Calculated properties

r2SCAN predicts that Pb substituting for Ba (4-fold site) in Ba2 Li1 N4 Re1 in P21/m (sublattice concentration 1/8) has a cell length a of 6.576 Å, a unit-cell edge length b of 6.008 Å, a c lattice constant of 7.386 Å, an average distance from the dopant site to its 4 nearest neighbors of 2.598 Å and a relative change in mean atomic volume of -0.667 %.
r2SCAN+rVV10 gives Mo2 S5 Te3 W2 in P3m1 a cell length a of 3.300 Å and a c lattice constant of 26.13 Å.
r2SCAN+D3(BJ) predicts that Au substituting for Hg in cinnabar (HgS) in P3221 (sublattice concentration 1/12) has a cell length a of 4.109 Å, a c lattice constant of 9.536 Å, an average distance from the dopant site to its 2 nearest neighbors of 2.352 Å and a relative change in mean atomic volume of -3.198 %.
PBEsol predicts that Br1 Nd1 S1 in P21/c has a cell length a of 6.924 Å, a unit-cell edge length b of 6.974 Å, a c lattice constant of 6.797 Å, a ρ of 5.273 g cm⁻³, an average nearest-neighbor distance of 2.835 Å and a lattice angle β of the conventional cell of 100.5 degrees. Experimentally, it has a = 6.94, c = 6.91 Å (diffraction, on the paper's own axes) and a density of 5.1 g/cm³ (monoclinic, X-ray density).
rVV10 predicts that Br6 Ca1 Sn2 in C2/m has a cell length a of 14.68 Å, a unit-cell edge length b of 4.311 Å and a c lattice constant of 9.678 Å.
r2SCAN gives In substituting for Hg in ordered Cd0.5Hg0.5S in R-3m (sublattice concentration 1/7) a cell length a of 4.095 Å, a c lattice constant of 21.98 Å, an average distance from the dopant site to its 2 nearest neighbors of 2.419 Å and a relative change in mean atomic volume of 0.279 %.
rev-vdW-DF2 predicts that Bi substituting for Te (6-fold site) in S1 Sb2 Te2 in R3m (12.5% Bi-doped, under +1.2% (0001) epitaxial strain) has a cell length a of 4.234 Å, a c lattice constant of 28.69 Å, an average distance from the dopant site to its 6 nearest neighbors of 3.170 Å and a relative change in mean atomic volume of -0.100 %.
r2SCAN gives ZrTi3C3N in R3m a cell length a of 3.127 Å and a c lattice constant of 30.40 Å.
PBEsol gives Mn substituting for Cu in Cu1 O1 P1 U1 in P4/nmm (sublattice concentration 1/8) a cell length a of 3.704 Å, a c lattice constant of 8.099 Å, an average distance from the dopant site to its 8 nearest neighbors of 2.453 Å and a relative change in mean atomic volume of -0.296 %.
r2SCAN+D3(BJ) gives Ge substituting for Ga (site 1 of 8) in Ga8 S2 Se5 Te1 in Pm (sublattice concentration 1/32) a cell length a of 6.508 Å, a unit-cell edge length b of 3.762 Å, a c lattice constant of 16.17 Å, an average distance from the dopant site to its 4 nearest neighbors of 2.496 Å and a relative change in mean atomic volume of 0.320 %.
r2SCAN predicts that Ge substituting for Al in MgInAlSe4 in I-4 (1 in 8) has a cell length a of 5.926 Å, a c lattice constant of 11.00 Å, an average distance from the dopant site to its 4 nearest neighbors of 2.534 Å and a relative change in mean atomic volume of 0.368 %.
r2SCAN predicts that Ge substituting for In (next to 3 S and 3 Se) in In4 S2 Se3 in C2/m (sublattice concentration 1/12) has a cell length a of 13.41 Å, a unit-cell edge length b of 3.944 Å, a c lattice constant of 9.885 Å, an average distance from the dopant site to its 6 nearest neighbors of 2.786 Å and a relative change in mean atomic volume of -0.116 %.
r2SCAN predicts that O substituting for N (site 2 of 7) in Hf2Zr2Ti3N7 in R3m (4.76% O) has a cell length a of 3.132 Å, a c lattice constant of 53.72 Å, an average distance from the dopant site to its 6 nearest neighbors of 2.303 Å and a relative change in mean atomic volume of 0.097 %.
r2SCAN+D3(BJ) gives Pb substituting for Bi (site 1 of 2) in Bi2 In1 Sb3 Te9 in P3m1 (sublattice concentration 1/6) a cell length a of 4.308 Å, a c lattice constant of 30.86 Å, an average distance from the dopant site to its 6 nearest neighbors of 3.206 Å and a relative change in mean atomic volume of -0.651 %.
PBEsol predicts that Cu2MnGeS4 in Fmm2 has a cell length a of 7.533 Å, a unit-cell edge length b of 7.534 Å, a c lattice constant of 10.37 Å, a ρ of 4.320 g cm⁻³, an average nearest-neighbor distance of 2.273 Å and an average distance from Mn to its 4 nearest neighbors of 2.363 Å. Experiment gives Cu2MnGeS4 (orthorhombic, Pmn21) a density of 4.087 g/cm³ (X-ray density).
r2SCAN predicts that Hg substituting for Ga in Ag2 Ca4 Ga1 In1 in R-3m (sublattice concentration 1/4) has a cell length a of 5.269 Å, a c lattice constant of 25.79 Å, an average distance from the dopant site to its 8 nearest neighbors of 3.230 Å and a relative change in mean atomic volume of 0.528 %.